Calculated properties

We ran HSE06@PBE on SnPbSSe in R3m (remark: doubtful: the gap is so narrow that the bands may be crossed or inverted) and found that its calculated band gap is 0.12 eV.

We ran PBE on Re2MoO9 in P4/mmm, tetragonal (-3% uniaxial strain along [110], other dimensions held) and found that its calculated band gap is 0.00 eV.

When TaNbCN in P3m1, trigonal is calculated with PET-OMAD-S (machine-learned potential), the formation energy is -0.44 eV per atom.

We ran PBEsol on YPb2PS6 in Fm-3m (remark: without LO-TO splitting) and found that its maximum zone-center phonon frequency (no LO-TO splitting) is 423 cm^-1.

When Bi3AlO6 in R3 is calculated with LDA, the formation energy is -1.64 eV per atom.

We ran LDA on Ru4GeSi3 in R3 and found that its mean atomic volume is 13.0 Å3/atom.

When In2AlP3 in P3m1, trigonal is calculated with rSCAN, the calculated band gap is 1.65 eV.

We ran PBEsol on orthorhombic CaBr2 and found that its static k value is 7.5.

When ordered InGa0.5Al0.5O3 in Cm, monoclinic (-3.6% biaxial strain in the (100) plane, other dimensions held) is calculated with r2SCAN (remark: doubtful: two programs disagree under PBEsol), the E(ε) − E(0) is 36.31 meV atom⁻¹.

We ran PBE on ordered SnS0.5Se0.5 in Pmm2, orthorhombic (-1.5% uniaxial strain along [001]) and found that its mean atomic volume is 26.7 Å3/atom.

When chalcopyrite ZnGeP2 in I-42d (+0.5% uniaxial strain along [001]) is calculated with HSE06@PBE, the calculated band gap is 1.88 eV. In experiments on unstrained ZnGeP2 (I-42d), the band gap is 2.0 eV (single crystal, absorption edge and electroreflectance).

When Mg2LaNiCu8 in P63/mmc, hexagonal is calculated with PBE, the largest single-site spin moment (m_max) is 0.000 Bohr magnetons.

When CoGe in R-3m, rhombohedral (+1% biaxial strain in the (11-20) plane) is calculated with PBEsol, the D(E) averaged from about 0.2 eV below to about 0.2 eV above E_F is 0.828 states/eV per atom, the average v_F is 3.476 10⁵ m/s, the spin polarisation near the Fermi level is -20.18 %, the largest single-site spin moment (m_max) is 0.299 Bohr magnetons, the E(ε) − E(0) is 2.041 meV atom⁻¹ and the average in-plane stress (tensile positive) is 2.782 GPa.

We ran PBE on ordered Ge0.25Si0.75O2 in Immm, orthorhombic (-0.75% biaxial strain in the (001) plane) and found that its mean atomic volume is 8.4 Å3/atom.

We ran PBE on Ti3TaNb4Ru8 in P4mm, tetragonal (at 4 GPa) and found that its mean atomic volume is 15.2 Å3/atom.

We ran PBEsol on Sc6InN7 in R-3m, rhombohedral (-1% biaxial strain in the (0001) plane) and found that its out-of-plane strain ε_⊥ for the (0001) orientation is 0.488 %.